Relaxed structures from a DFT study of interstitial Au in LiTaO3 (R3c)

They can include metastable forms and reference structures, such as a clean host or a free molecule. Learned potentials proposed many of the starting structures, and made any amorphous part.

A periodic cell (AuLi38O114Ta38, charge +1), relaxed in r2SCAN:
191
Lattice="7.706 10.3812 4.6005 12.8434 -1.483 -4.6005 -5.1374 11.8642 -4.6005" pbc="T T T"
Li 7.706 10.378 -9.162
O 8.345 8.934 -7.519
O 6.122 10.519 -7.532
O 8.595 11.64 -7.542
Li 5.115 8.89 -6.876
Li 10.251 8.877 -6.864
Li 7.686 13.324 -6.865
Ta 10.255 5.915 -6.182
Ta 7.688 10.373 -6.185
Ta 2.564 10.371 -6.094
Ta 10.246 14.812 -6.148
O 11.906 5.688 -5.256
O 12.161 2.979 -5.235
O 9.254 4.588 -5.232
O 6.782 5.717 -5.22
O 4.495 7.461 -5.214
O 9.634 7.456 -5.215
O 1.568 9.039 -5.178
O 6.699 9.046 -5.221
O 11.846 9.061 -5.217
O -0.923 10.162 -5.221
O 4.22 10.18 -5.184
O 9.344 10.176 -5.235
O 1.903 11.909 -5.188
O 7.048 11.901 -5.223
O 12.183 11.912 -5.227
O 4.119 13.502 -5.222
O 9.264 13.466 -5.218
O 6.783 14.609 -5.232
O 11.903 14.619 -5.206
O 9.612 16.32 -5.149
O 11.893 17.974 -5.134
Li 10.238 2.94 -4.568
Li 2.571 7.397 -4.572
Li 7.707 7.403 -4.574
Li 12.784 7.38 -4.567
Li -0.019 11.858 -4.578
Li 5.13 11.868 -4.569
Li 10.266 11.85 -4.559
Li 7.689 16.299 -4.548
Li 12.846 16.299 -4.544
Ta 10.255 -0.015 -3.879
Ta 7.702 4.445 -3.874
Ta 12.794 4.373 -3.924
Ta -0.026 8.884 -3.869
Ta 5.154 8.881 -3.869
Ta 10.264 8.91 -3.888
Ta -2.601 13.346 -3.893
Ta 7.709 13.337 -3.884
Ta 12.829 13.349 -3.875
Ta 2.556 13.364 -3.87
Ta 10.274 17.796 -3.887
Ta 15.409 17.786 -3.872
O 11.158 4.197 -2.951
O 13.24 5.998 -2.964
O 8.624 -0.229 -2.885
O 5.795 1.528 -2.941
O 10.9 1.504 -2.921
O 3.568 3.113 -2.928
O 8.693 3.113 -2.917
O 13.831 3.12 -2.906
O 6.052 4.236 -2.934
Au 15.438 5.916 -2.92
O 3.199 5.972 -2.931
O 8.361 5.977 -2.927
O 0.994 7.563 -2.924
O 6.149 7.558 -2.915
O 11.26 7.634 -2.886
O -1.672 8.683 -2.919
O 3.492 8.667 -2.932
O 8.614 8.699 -2.925
O 13.846 8.676 -2.903
O 0.626 10.431 -2.93
O 5.792 10.424 -2.925
O 10.914 10.449 -2.943
O 15.997 10.417 -2.935
O -1.589 11.995 -2.935
O 3.571 12.03 -2.937
O 8.7 12.02 -2.911
O 13.825 12.021 -2.913
O 6.047 13.146 -2.932
O 11.183 13.146 -2.92
O 16.327 13.124 -2.926
O 0.894 13.159 -2.935
O -1.959 14.812 -2.882
O 3.22 14.882 -2.916
O 8.339 14.867 -2.921
O 13.478 14.877 -2.921
O 1.042 16.465 -2.948
O 6.137 16.468 -2.921
O 11.269 16.492 -2.903
O 16.401 16.456 -2.925
O 3.495 17.597 -2.917
O 8.622 17.59 -2.917
O 13.767 17.584 -2.915
O 10.888 19.323 -2.867
Li 2.567 10.377 -2.45
Li 7.705 1.47 -2.255
Li -0.015 5.918 -2.289
Li 5.137 5.916 -2.296
Li 10.293 5.924 -2.276
Li 7.706 10.381 -2.259
Li 12.827 10.384 -2.296
Li -0.015 14.848 -2.269
Li 5.136 14.836 -2.266
Li 10.267 14.836 -2.266
Li 15.398 14.82 -2.265
Li 7.707 19.276 -2.276
Ta -0.014 2.923 -1.601
Ta 5.14 2.946 -1.594
Ta 10.264 2.953 -1.578
Ta 2.567 7.377 -1.609
Ta 7.732 7.423 -1.593
Ta 12.838 7.428 -1.557
Ta 18.003 7.394 -1.562
Li 15.436 8.922 -1.569
Ta -0.07 11.882 -1.63
Ta 5.161 11.887 -1.613
Ta 10.283 11.857 -1.581
Ta 15.404 11.878 -1.588
Ta 2.568 16.317 -1.574
Ta 7.707 16.315 -1.583
Ta 12.838 16.311 -1.571
Ta 5.135 20.746 -1.576
O 4.518 4.498 -0.664
O 1.542 6.055 -0.659
O 4.24 7.198 -0.668
O 1.882 8.965 -0.696
O 4.135 10.529 -0.693
O 1.644 11.735 -0.681
O 1.913 0.037 -0.637
O 4.122 1.643 -0.624
O 1.632 2.753 -0.619
O 6.787 2.754 -0.63
O 9.645 4.497 -0.624
O 6.737 6.072 -0.628
O 11.865 6.1 -0.599
O 9.367 7.205 -0.629
O 14.502 7.345 -0.554
O 7.065 8.935 -0.615
O 17.236 8.926 -0.616
O 12.175 8.962 -0.629
O 9.283 10.536 -0.624
O 14.465 10.455 -0.634
O 19.524 10.516 -0.632
O 6.782 11.648 -0.623
O 17.047 11.64 -0.626
O 11.942 11.654 -0.633
O 4.485 13.386 -0.627
O 9.626 13.388 -0.623
O 14.752 13.382 -0.62
O 1.552 15.004 -0.619
O 6.696 14.985 -0.625
O 11.832 14.986 -0.62
O 4.213 16.101 -0.621
O 9.346 16.096 -0.62
O 7.055 17.839 -0.618
O 1.915 17.856 -0.634
O 4.133 19.43 -0.619
O 1.661 20.579 -0.619
Li 2.607 4.409 0.029
Li 7.735 4.43 0.029
Li 5.145 8.917 0.027
Li 10.273 8.895 0.04
Li 7.702 13.34 0.025
Li 12.837 13.348 0.03
Li 2.564 13.396 0.032
Li 5.13 17.785 0.033
Li 15.393 8.883 0.491
Ta 2.527 10.452 0.492
Ta 5.205 5.914 0.666
Ta 10.275 5.929 0.728
Ta 7.714 10.367 0.721
Ta 12.843 10.375 0.72
Ta 5.141 14.823 0.71
Ta 10.259 14.805 0.713
O 3.582 5.468 1.629
O 5.759 7.466 1.679
O 10.926 7.462 1.677
O 8.723 9.044 1.666
O 13.846 9.076 1.721
O 3.663 9.301 1.661
O 6.106 10.187 1.719
O 11.211 10.17 1.681
O 8.366 11.909 1.673
O 6.134 13.487 1.665
O 8.614 14.609 1.678
O 5.769 16.351 1.67
Li 7.711 7.415 2.336
Li 5.116 11.851 2.292
Li 10.281 11.851 2.334

A periodic cell (AuLi38O114Ta38, charge +2, atomic moments summing to 0.9 μB), relaxed in r2SCAN with forces of up to 0.12 eV/Å left:
191
Lattice="7.706 10.3812 4.6005 12.8434 -1.483 -4.6005 -5.1374 11.8642 -4.6005" pbc="T T T"
Li 7.717 10.384 -9.146
O 8.342 8.93 -7.517
O 6.124 10.526 -7.527
O 8.598 11.635 -7.54
Li 5.122 8.881 -6.874
Li 10.243 8.865 -6.873
Li 7.679 13.315 -6.855
Ta 10.273 5.908 -6.171
Ta 7.691 10.37 -6.178
Ta 2.57 10.366 -6.098
Ta 10.234 14.777 -6.143
O 12.185 2.989 -5.223
O 9.263 4.587 -5.227
O 6.786 5.714 -5.224
O 11.916 5.701 -5.22
O 4.5 7.462 -5.217
O 9.639 7.45 -5.216
O 1.571 9.039 -5.179
O 6.703 9.041 -5.214
O 11.855 9.059 -5.224
O -0.924 10.161 -5.221
O 4.222 10.18 -5.181
O 9.351 10.157 -5.228
O 1.909 11.906 -5.191
O 7.048 11.895 -5.217
O 12.175 11.914 -5.23
O 9.259 13.442 -5.212
O 4.121 13.509 -5.215
O 6.784 14.602 -5.225
O 11.904 14.625 -5.222
O 9.626 16.315 -5.172
O 11.883 17.983 -5.177
Li 10.248 2.947 -4.566
Li 2.574 7.394 -4.587
Li 7.71 7.396 -4.585
Li 12.82 7.381 -4.575
Li -0.015 11.857 -4.595
Li 5.127 11.866 -4.564
Li 7.698 16.293 -4.556
Li 12.843 16.307 -4.567
Li 10.263 11.835 -4.549
Ta 10.262 0 -3.868
Ta 7.706 4.444 -3.876
Ta 12.808 4.375 -3.906
Ta -0.028 8.892 -3.877
Ta 5.156 8.88 -3.869
Ta 10.293 8.896 -3.902
Ta 7.7 13.332 -3.872
Ta -2.61 13.351 -3.906
Ta 2.551 13.358 -3.869
Ta 12.829 13.352 -3.875
Ta 10.266 17.793 -3.891
Ta 15.422 17.77 -3.858
O 13.483 5.973 -2.951
O 8.632 -0.226 -2.884
O 5.801 1.521 -2.945
O 10.91 1.525 -2.925
O 3.573 3.107 -2.937
O 8.711 3.119 -2.922
O 13.813 3.106 -2.895
O 6.057 4.231 -2.937
O 11.188 4.24 -2.924
Au 15.714 5.914 -2.867
O 3.196 5.97 -2.936
O 8.359 5.977 -2.926
O 0.987 7.563 -2.918
O 6.148 7.554 -2.907
O 11.311 7.58 -2.93
O -1.667 8.677 -2.915
O 3.49 8.67 -2.932
O 8.637 8.688 -2.922
O 13.82 8.698 -2.921
O 0.628 10.429 -2.928
O 5.786 10.419 -2.911
O 10.913 10.427 -2.932
O 16.003 10.431 -2.945
O -1.6 11.983 -2.95
O 3.566 12.03 -2.928
O 8.698 12.012 -2.907
O 13.825 12.029 -2.916
O 6.04 13.138 -2.923
O 11.179 13.139 -2.921
O 16.33 13.131 -2.922
O 0.881 13.161 -2.948
O -1.948 14.796 -2.873
O 3.206 14.888 -2.916
O 8.339 14.864 -2.921
O 13.475 14.88 -2.926
O 1.01 16.464 -2.933
O 6.138 16.466 -2.924
O 11.274 16.497 -2.916
O 16.408 16.45 -2.916
O 3.487 17.59 -2.929
O 8.62 17.587 -2.928
O 13.766 17.585 -2.925
O 10.891 19.319 -2.879
Li 2.571 10.378 -2.475
Li 7.715 1.471 -2.268
Li -0.007 5.913 -2.282
Li 5.126 5.905 -2.336
Li 10.287 5.927 -2.272
Li 7.706 10.378 -2.268
Li 12.823 10.387 -2.283
Li -0.022 14.843 -2.264
Li 5.132 14.835 -2.268
Li 10.269 14.837 -2.272
Li 15.399 14.823 -2.263
Li 7.706 19.278 -2.294
Ta -0.097 11.896 -1.657
Ta -0.016 2.926 -1.6
Ta 5.15 2.924 -1.612
Ta 10.267 2.955 -1.568
Ta 2.554 7.382 -1.633
Ta 7.751 7.435 -1.613
Ta 12.843 7.415 -1.569
Li 15.405 8.947 -1.576
Ta 5.15 11.881 -1.601
Ta 10.281 11.857 -1.583
Ta 15.406 11.886 -1.587
Ta 2.576 16.317 -1.567
Ta 7.706 16.313 -1.582
Ta 12.841 16.311 -1.575
Ta 5.132 20.742 -1.577
Ta 18.037 7.446 -1.542
O 4.518 4.494 -0.683
O 4.216 7.194 -0.652
O 1.903 8.957 -0.664
O 4.126 10.53 -0.66
O 1.633 11.775 -0.697
O 1.914 0.036 -0.645
O 4.122 1.642 -0.63
O 1.634 2.756 -0.621
O 6.791 2.753 -0.634
O 9.648 4.501 -0.626
O 1.557 6.077 -0.635
O 6.746 6.069 -0.617
O 11.868 6.091 -0.618
O 9.373 7.204 -0.635
O 14.509 7.337 -0.579
O 7.066 8.926 -0.618
O 12.193 8.946 -0.635
O 17.24 8.939 -0.608
O 9.274 10.53 -0.618
O 14.466 10.459 -0.64
O 19.525 10.517 -0.629
O 6.775 11.643 -0.614
O 11.939 11.641 -0.636
O 17.047 11.645 -0.624
O 4.489 13.391 -0.619
O 9.624 13.379 -0.619
O 14.75 13.386 -0.619
O 1.551 15.011 -0.618
O 6.694 14.986 -0.624
O 11.83 14.989 -0.626
O 4.214 16.105 -0.613
O 9.347 16.092 -0.625
O 7.059 17.837 -0.618
O 1.918 17.867 -0.645
O 4.135 19.427 -0.613
O 1.671 20.589 -0.618
Li 2.595 4.428 -0.005
Li 7.756 4.415 0.025
Li 5.152 8.914 -0.005
Li 10.281 8.889 0.04
Li 7.698 13.339 0.024
Li 12.834 13.348 0.016
Li 2.571 13.428 0.036
Li 5.14 17.787 0.039
Li 15.404 8.877 0.484
Ta 2.481 10.51 0.467
Ta 5.233 5.871 0.608
Ta 10.276 5.925 0.728
Ta 7.72 10.362 0.71
Ta 12.845 10.363 0.714
Ta 5.146 14.826 0.716
Ta 10.261 14.801 0.707
O 3.474 5.449 1.55
O 5.665 7.453 1.674
O 10.925 7.46 1.671
O 8.708 9.036 1.672
O 13.851 9.07 1.714
O 3.537 9.324 1.732
O 6.064 10.161 1.687
O 11.211 10.16 1.671
O 8.351 11.895 1.682
O 6.137 13.491 1.674
O 8.62 14.602 1.68
O 5.782 16.35 1.681
Li 7.697 7.399 2.333
Li 10.28 11.845 2.323
Li 5.111 11.869 2.274

A periodic cell (AuLi38O114Ta38, charge +4, atomic moments summing to 0.9 μB), relaxed in r2SCAN with forces of up to 0.11 eV/Å left:
191
Lattice="7.706 10.3812 4.6005 12.8434 -1.483 -4.6005 -5.1374 11.8642 -4.6005" pbc="T T T"
Li 7.714 10.382 -9.132
O 8.356 8.947 -7.543
O 6.143 10.536 -7.543
O 8.64 11.651 -7.532
Li 5.173 8.869 -6.862
Li 7.762 13.337 -6.92
Li 10.269 8.922 -6.839
Ta 2.695 10.501 -6.263
Ta 7.72 10.356 -6.2
Ta 10.292 14.846 -6.173
Ta 10.255 5.915 -6.086
O 1.507 9.014 -5.349
O -0.881 10.133 -5.339
O 12.218 3.013 -5.232
O 9.274 4.587 -5.188
O 6.789 5.72 -5.221
O 11.93 5.732 -5.204
O 4.509 7.483 -5.244
O 9.619 7.462 -5.193
O 6.696 9.069 -5.227
O 11.837 9.069 -5.235
O 4.217 10.187 -5.216
O 9.356 10.175 -5.235
O 1.921 11.892 -5.223
O 7.064 11.915 -5.241
O 12.204 11.924 -5.229
O 4.139 13.483 -5.24
O 9.276 13.52 -5.231
O 6.777 14.636 -5.229
O 11.947 14.629 -5.236
O 9.645 16.369 -5.204
O 11.877 17.968 -5.224
Li 10.283 2.957 -4.614
Li 2.606 7.387 -4.604
Li 7.707 7.417 -4.576
Li 12.855 7.428 -4.573
Li 0.013 11.888 -4.591
Li 10.283 11.873 -4.592
Li 7.748 16.311 -4.643
Li 12.892 16.291 -4.584
Li 5.148 11.859 -4.537
Ta 10.335 -0.03 -3.974
Ta 10.381 17.823 -3.953
Ta 7.681 4.438 -3.863
Ta 12.866 4.443 -3.872
Ta 5.139 8.89 -3.87
Ta 10.281 8.919 -3.873
Ta 7.681 13.311 -3.949
Ta -2.543 13.368 -3.857
Ta 2.565 13.352 -3.893
Ta 12.846 13.362 -3.876
Ta 15.415 17.786 -3.893
Ta -0.012 8.877 -3.751
O 10.947 1.513 -2.954
O 3.463 8.69 -2.959
O -1.543 11.998 -2.961
O 8.355 14.903 -2.963
O 8.588 17.656 -2.961
O 8.646 -0.161 -2.934
O 5.763 1.543 -2.937
O 3.564 3.136 -2.929
O 8.706 3.107 -2.935
O 13.877 3.123 -2.927
O 6.041 4.242 -2.914
O 11.207 4.224 -2.935
O 3.209 5.991 -2.941
O 8.348 5.976 -2.924
O 13.504 5.98 -2.932
O 0.985 7.549 -2.917
O 6.138 7.572 -2.917
O 11.292 7.587 -2.937
O -1.655 8.716 -2.879
O 8.63 8.695 -2.923
O 13.774 8.691 -2.937
O 0.666 10.41 -2.936
O 5.775 10.433 -2.927
O 10.922 10.449 -2.924
O 16.052 10.443 -2.943
O 3.577 12.029 -2.926
O 8.703 12.037 -2.936
O 13.851 12.035 -2.936
O 0.926 13.134 -2.934
O 6.065 13.146 -2.936
O 11.196 13.154 -2.931
O 16.325 13.163 -2.93
O -1.9 14.874 -2.911
O 3.221 14.881 -2.937
O 13.489 14.896 -2.933
O 1.05 16.49 -2.936
O 6.122 16.528 -2.906
O 11.269 16.493 -2.92
O 16.431 16.494 -2.896
O 3.594 17.598 -2.907
O 13.782 17.582 -2.942
O 10.927 19.344 -2.932
Li 10.296 5.931 -2.495
Li 7.672 1.54 -2.296
Li 5.131 5.922 -2.277
Li 15.42 5.948 -2.338
Li 2.583 10.382 -2.254
Li 7.695 10.37 -2.325
Li 12.853 10.393 -2.339
Li 0.013 14.841 -2.267
Li 5.118 14.808 -2.307
Li 10.316 14.837 -2.296
Li 15.397 14.845 -2.265
Li -0.013 5.91 -2.244
Au 7.688 19.263 -2.088
Ta 10.298 2.863 -1.665
Ta 0.03 2.988 -1.597
Ta 5.118 2.963 -1.58
Ta 2.597 7.408 -1.569
Ta 7.692 7.417 -1.602
Ta 12.871 7.44 -1.614
Ta 18.037 7.436 -1.631
Ta -0.004 11.89 -1.57
Ta 5.112 11.885 -1.602
Ta 10.241 11.897 -1.616
Ta 15.408 11.874 -1.588
Ta 7.717 16.16 -1.625
Ta 2.571 16.295 -1.591
Ta 12.854 16.319 -1.576
Li 5.104 17.749 -1.589
O 9.577 4.442 -0.68
O 11.86 6.062 -0.674
O 1.693 20.554 -0.653
O 1.906 0.018 -0.609
O 4.111 1.625 -0.648
O 1.655 2.739 -0.625
O 6.776 2.733 -0.636
O 4.495 4.497 -0.613
O 1.577 6.094 -0.629
O 6.72 6.093 -0.618
O 4.238 7.21 -0.632
O 9.373 7.227 -0.633
O 14.501 7.213 -0.638
O 1.941 8.945 -0.636
O 7.067 8.948 -0.635
O 12.201 8.941 -0.629
O 17.335 8.934 -0.628
O 19.559 10.53 -0.644
O 4.147 10.553 -0.628
O 9.279 10.55 -0.629
O 14.393 10.554 -0.644
O 17.063 11.649 -0.643
O 1.648 11.651 -0.64
O 6.785 11.671 -0.626
O 11.906 11.686 -0.632
O 4.494 13.425 -0.637
O 9.616 13.42 -0.645
O 14.764 13.401 -0.625
O 6.714 14.949 -0.626
O 1.591 14.994 -0.619
O 11.828 15.004 -0.634
O 9.336 16.133 -0.636
O 4.273 16.189 -0.642
O 6.932 17.768 -0.577
O 1.955 17.851 -0.644
O 4.226 19.357 -0.644
Li 10.284 8.915 -0.079
Li 15.381 8.913 -0.056
Li 7.639 4.406 0.004
Li 2.566 4.454 0.031
Li 5.141 8.898 0.004
Li 2.561 13.332 0.03
Li 12.841 13.383 0.015
Li 7.712 13.346 0.061
Ta 10.244 5.814 0.454
Li 5.107 17.802 0.472
Ta 7.687 10.436 0.644
Ta 12.802 10.454 0.647
Ta 5.141 5.928 0.709
Ta 2.588 10.386 0.705
Ta 5.119 14.838 0.736
Ta 10.283 14.836 0.711
O 8.697 9.016 1.638
O 13.905 9.119 1.607
O 3.507 5.73 1.684
O 10.974 7.389 1.672
O 5.786 7.468 1.667
O 3.592 9.069 1.672
O 11.197 10.131 1.672
O 6.074 10.187 1.67
O 8.359 11.904 1.665
O 6.138 13.527 1.675
O 8.623 14.62 1.667
O 5.768 16.379 1.694
Li 7.67 7.352 2.267
Li 5.125 11.895 2.27
Li 10.289 11.902 2.329
Ta 10.113 8.959 2.939

A periodic cell (AuLi38O114Ta38, charge +1), relaxed in r2SCAN:
191
Lattice="7.706 10.3812 4.6005 12.8434 -1.483 -4.6005 -5.1374 11.8642 -4.6005" pbc="T T T"
O 8.358 8.969 -7.525
O 6.146 10.559 -7.522
O 8.601 11.742 -7.512
Li 5.141 8.913 -6.871
Li 10.273 8.885 -6.858
Li 7.728 13.37 -6.411
Ta 10.268 5.939 -6.185
Ta 2.58 10.377 -6.175
Ta 7.715 10.399 -6.182
Ta 10.282 14.83 -6.19
O 12.25 2.954 -5.212
O 9.271 4.6 -5.242
O 6.796 5.734 -5.222
O 11.891 5.704 -5.203
O 4.507 7.476 -5.223
O 9.633 7.471 -5.228
O 1.573 9.062 -5.223
O 6.716 9.077 -5.22
O 11.853 9.055 -5.223
O -0.907 10.179 -5.229
O 4.23 10.179 -5.229
O 9.367 10.188 -5.234
O 1.932 11.908 -5.223
O 7.085 11.921 -5.185
O 12.213 11.91 -5.212
O 4.14 13.508 -5.237
O 9.261 13.539 -5.169
O 6.776 14.615 -5.183
O 11.909 14.627 -5.199
O 9.635 16.366 -5.224
O 11.853 17.972 -5.217
Li 10.272 2.975 -4.589
Li 2.579 7.427 -4.578
Li 7.716 7.423 -4.567
Li 12.846 7.405 -4.571
Li 0.019 11.849 -4.561
Li 5.15 11.874 -4.565
Li 10.275 11.882 -4.583
Li 7.709 16.316 -4.583
Li 12.843 16.319 -4.564
Ta 10.26 0.002 -3.881
Li 12.833 1.458 -3.872
Ta 7.728 4.44 -3.896
Ta 12.846 4.447 -3.871
Ta 0.004 8.914 -3.88
Ta 5.162 8.909 -3.884
Ta 10.286 8.907 -3.884
Ta -2.531 13.332 -3.86
Ta 2.566 13.35 -3.886
Ta 12.842 13.356 -3.874
Ta 10.276 17.797 -3.882
Ta 15.422 17.817 -3.883
Ta 7.718 13.354 -3.797
O 3.6 3.084 -3.008
O 6.075 4.202 -2.977
O 8.63 -0.187 -2.916
O 5.813 1.517 -2.914
O 11.025 1.525 -2.934
O 13.758 3.044 -2.877
O 8.736 3.112 -2.939
O 11.19 4.248 -2.929
O 3.227 5.993 -2.937
O 8.353 5.978 -2.919
O 13.497 5.962 -2.908
O 1.02 7.594 -2.94
O 6.151 7.581 -2.918
O 11.29 7.579 -2.929
O -1.641 8.69 -2.919
O 3.497 8.718 -2.93
O 8.639 8.709 -2.934
O 13.768 8.687 -2.921
O 0.651 10.443 -2.926
O 5.782 10.444 -2.927
O 10.933 10.435 -2.924
O 16.055 10.439 -2.926
O -1.586 11.994 -2.912
O 3.575 12.028 -2.932
O 8.708 12.013 -2.887
O 13.848 12.029 -2.921
O 0.917 13.14 -2.929
O 11.201 13.141 -2.918
O 6.051 13.162 -2.895
O 16.321 13.155 -2.938
O 3.202 14.888 -2.931
O 8.371 14.883 -2.879
O 13.494 14.89 -2.923
O 0.987 16.487 -2.914
O 6.15 16.481 -2.925
O 11.287 16.487 -2.922
O 16.413 16.482 -2.928
O 3.495 17.596 -2.929
O 8.631 17.597 -2.918
O 13.771 17.608 -2.923
O 10.923 19.337 -2.93
O -1.898 14.793 -2.795
Li 7.729 1.483 -2.259
Li 5.183 5.912 -2.322
Li 10.285 5.937 -2.272
Li 0.003 5.98 -2.272
Li 2.568 10.403 -2.272
Li 7.703 10.382 -2.271
Li 12.854 10.38 -2.272
Li 5.127 14.848 -2.288
Li 10.294 14.838 -2.275
Li 15.407 14.838 -2.269
Li 7.712 19.286 -2.267
Li 15.418 5.945 -2.247
Li 0.016 14.831 -2.242
Ta 5.157 2.916 -1.632
Ta 10.284 2.971 -1.579
Ta 7.739 7.415 -1.587
Ta 12.847 7.412 -1.58
Ta 17.988 7.429 -1.571
Ta 2.59 7.473 -1.605
Ta 0.013 11.867 -1.568
Ta 5.12 11.871 -1.577
Ta 10.302 11.854 -1.573
Ta 15.408 11.867 -1.584
Ta 2.534 16.333 -1.606
Ta 7.704 16.34 -1.575
Ta 12.866 16.337 -1.591
Ta 5.147 20.762 -1.576
O 4.799 4.635 -0.744
O 1.934 0.015 -0.591
O 4.145 1.614 -0.616
O 1.447 2.585 -0.606
O 6.786 2.741 -0.638
Au 2.74 4.25 -0.607
O 9.64 4.495 -0.628
O 11.849 6.088 -0.625
O 1.485 6.224 -0.643
O 4.208 7.24 -0.59
O 9.393 7.225 -0.637
O 14.495 7.213 -0.625
O 12.205 8.949 -0.62
O 1.928 8.983 -0.638
O 7.066 8.967 -0.644
O 17.339 8.963 -0.62
O 4.134 10.546 -0.618
O 9.29 10.54 -0.619
O 14.416 10.539 -0.623
O 19.521 10.59 -0.637
O 1.655 11.671 -0.618
O 6.781 11.66 -0.639
O 11.946 11.658 -0.619
O 17.053 11.675 -0.613
O 4.468 13.414 -0.645
O 9.648 13.405 -0.643
O 14.773 13.402 -0.639
O 1.565 15.006 -0.625
O 6.691 15.005 -0.633
O 11.842 15.011 -0.634
O 4.21 16.134 -0.637
O 9.358 16.118 -0.62
O 1.924 17.862 -0.627
O 7.058 17.862 -0.619
O 4.136 19.437 -0.627
O 1.657 20.578 -0.618
O 6.782 6.164 -0.545
Li 7.707 13.35 -0.167
Li 0.006 0.025 -0.014
Li 7.692 4.455 0.008
Li 5.144 8.925 0.034
Li 10.289 8.902 0.04
Li 15.412 8.896 0.037
Li 2.557 13.356 0.031
Li 12.857 13.36 0
Li 5.14 17.819 0.033
Ta 10.28 5.94 0.718
Ta 5.146 5.996 0.746
Ta 7.696 10.348 0.684
Ta 2.57 10.385 0.726
Ta 12.851 10.361 0.712
Ta 10.302 14.843 0.682
Ta 5.079 14.89 0.662
O 8.36 11.919 1.612
O 6.06 13.471 1.613
O 8.6 14.642 1.62
O 3.529 5.752 1.746
O 5.825 7.502 1.685
O 10.928 7.464 1.676
O 3.582 9.067 1.682
O 8.715 9.068 1.677
O 13.856 9.056 1.675
O 6.064 10.194 1.679
O 11.203 10.176 1.677
O 5.784 16.356 1.673
Li 7.731 7.426 2.34
Li 5.093 11.842 2.336
Li 10.258 11.828 2.286
Ta 7.6 13.346 2.784

A periodic cell (AuLi16O48Ta16, charge +1), relaxed in r2SCAN with forces of up to 0.21 eV/Å left:
81
Lattice="5.1374 -8.8982 0 -5.1374 -8.8982 0 -5.1374 -2.9661 -9.201" pbc="T T T"
Li -2.578 -7.475 -9.175
Li -5.148 -3.015 -9.198
Li -5.16 -11.934 -8.716
Ta -5.152 -14.866 -8.515
Ta -7.695 -10.43 -8.492
Ta -2.602 -10.45 -8.496
Ta -5.147 -5.983 -8.523
O -6.809 -15.089 -7.554
O -1.576 -11.766 -7.552
O -4.496 -4.45 -7.552
O -4.204 -19.552 -7.528
O -4.136 -16.176 -7.538
O -1.651 -15.073 -7.541
O -4.532 -13.349 -7.496
O -6.706 -11.74 -7.486
O -4.233 -10.655 -7.493
O -7.044 -8.893 -7.548
O -1.962 -8.918 -7.539
O -4.162 -7.314 -7.538
Li -5.148 -17.84 -7.108
Li -2.6 -13.374 -6.913
Li -2.571 -4.501 -6.932
Li -5.146 -8.958 -6.843
Ta -2.548 -16.345 -6.246
Ta 0.001 -11.949 -6.232
Ta -2.621 -7.462 -6.235
Ta -5.137 -11.911 -6.117
O -3.569 -17.696 -5.292
O -1.026 -13.298 -5.3
O -3.484 -12.144 -5.25
O -0.693 -10.379 -5.298
O -0.933 -7.616 -5.272
O -3.217 -5.926 -5.262
O -3.238 -14.854 -5.228
O -6.114 -13.274 -5.197
O -5.797 -10.386 -5.187
O -3.582 -8.775 -5.219
O -6.071 -7.661 -5.238
O -3.491 -3.238 -5.249
Li -2.621 -10.452 -4.599
Li -5.102 -6.016 -4.606
Li 0.008 -5.974 -4.568
Li -2.569 -1.516 -4.575
Ta -0.026 -8.903 -4.11
Ta -2.569 -13.475 -3.932
Ta -5.163 -8.921 -3.864
Ta -2.516 -4.522 -3.925
O -2.25 -11.785 -3.01
O -1.663 -18.019 -2.903
O -1.578 -14.749 -2.903
O 1.037 -13.8 -2.912
O -4.223 -13.66 -2.944
Au -0.142 -12.016 -2.923
O -4.192 -10.205 -2.861
O 1.054 -10.091 -2.943
O -1.581 -9.165 -2.904
O 0.593 -7.46 -2.924
O -4.501 -7.423 -2.903
O -1.554 -5.844 -2.931
O -1.96 -2.96 -2.934
Li -5.116 -11.906 -2.321
Li -2.59 -7.456 -2.338
Li 2.536 -7.471 -2.314
Ta -2.596 -10.386 -1.569
Ta 2.574 -10.442 -1.59
Li 0.004 -8.924 -1.572
Ta 0.003 -5.975 -1.607
Ta -0.024 -14.917 -1.539
O -1.024 -16.25 -0.614
O -3.558 -11.748 -0.61
O 1.589 -11.73 -0.579
O -0.931 -10.493 -0.563
O -3.25 -8.871 -0.626
O 1.804 -8.914 -0.626
O -0.957 -7.383 -0.635
O -3.502 -6.194 -0.591
O 1.638 -6.199 -0.633
O -0.658 -4.448 -0.647
O -0.924 -1.725 -0.629
O -0.67 -13.414 -0.539
Li -2.59 -4.49 -0.022
